Simulation summary

DFT-r2SCAN gives CsBiSTe (R3m) an enthalpy of formation of -0.81 eV atom⁻¹.
MACE-MPA-0 (machine-learned potential) predicts that B7N5P2 (No. 160) has an enthalpy of formation of -0.61 eV atom⁻¹.
SevenNet-l3i5 (machine-learned potential) predicts that Ba3SrNb2O9 (No. 164) has an enthalpy of formation of -2.84 eV atom⁻¹.
DFT-PBEsol predicts that ScHfZrTi5 (No. 38) has an enthalpy of formation of 0.04 eV atom⁻¹.
DFT-PBEsol predicts that NpSi (No. 63) has an enthalpy of formation of -0.30 eV atom⁻¹.
rVV10 predicts that HfZr3Ti2S4Se8 (No. 1) has an enthalpy of formation of -1.35 eV atom⁻¹.
r²SCAN+D4 predicts that In3Ga2P2Sb3 (No. 160) has an enthalpy of formation of -0.19 eV atom⁻¹.
DFT-PBEsol predicts that K2SrSnBr6 (No. 146) has an enthalpy of formation of -1.69 eV atom⁻¹.
DFT-r2SCAN predicts that La2Mn4RhB4 (Fmmm) has an enthalpy of formation of -0.34 eV atom⁻¹.
MACE-MPA-0 (machine-learned potential) gives Y2IrAuC (No. 123) an enthalpy of formation of -0.71 eV atom⁻¹.
PET-OMAD-S (machine-learned potential) predicts that BaScAuTe3 (No. 11) has an enthalpy of formation of -1.12 eV atom⁻¹.
DFT-PBEsol gives Pt2BiSbAs2 (P21) an enthalpy of formation of -0.42 eV atom⁻¹.
AM05 predicts that PbZr3O7 (P21/m) (remark: doubtful: it includes the strain energy of another functional's geometry) has an enthalpy of formation of -3.03 eV atom⁻¹.
DFT (LDA) predicts that HfTiV2Ge2 (No. 63) (remark: doubtful: it includes the strain energy of another functional's geometry) has an enthalpy of formation of -0.62 eV atom⁻¹.
rMS-RPBEl gives Hg2ZnS3 (Cmc21) (remark: doubtful: it includes the strain energy of another functional's geometry) an enthalpy of formation of -0.26 eV atom⁻¹.
DFT (LDA) gives Ca2Ir4ZnGa3 (No. 115) (remark: doubtful: it includes the strain energy of another functional's geometry) an enthalpy of formation of -0.47 eV atom⁻¹.
r²SCAN+D3(BJ) predicts that a free-standing 2D crystal of Zn2In2S5 (No. 160) (1-layer) has an enthalpy of formation of -0.77 eV atom⁻¹.
rVV10 predicts that a free-standing 2D crystal of Pt3TiTeSe7 (No. 8) (1-layer) has an enthalpy of formation of -0.36 eV atom⁻¹.
r²SCAN+D3(BJ) gives HfSn4S9Se (No. 8) an enthalpy of formation of -0.81 eV atom⁻¹.
DFT-PBEsol gives SrCuMnTe3 (No. 11) an enthalpy of formation of -0.57 eV atom⁻¹.
DFT-r2SCAN predicts that Nb8Ir (No. 139) has an enthalpy of formation of -0.21 eV atom⁻¹.
Experimentally, SiS2 (Ibam) has a formation enthalpy of -250 kJ/mol (298 K, thermochemical tables). PET-MAD-S 1.6+D3(BJ) (machine-learned potential) gives SiS2 (silicon disulfide) (No. 14) an enthalpy of formation of -0.84 eV atom⁻¹.
DFT-HSE06 gives InGaSe3 (No. 9) an enthalpy of formation of -0.67 eV atom⁻¹.
DFT (LDA) gives Zn4SbP3I4 (Cm) an enthalpy of formation of -0.48 eV atom⁻¹.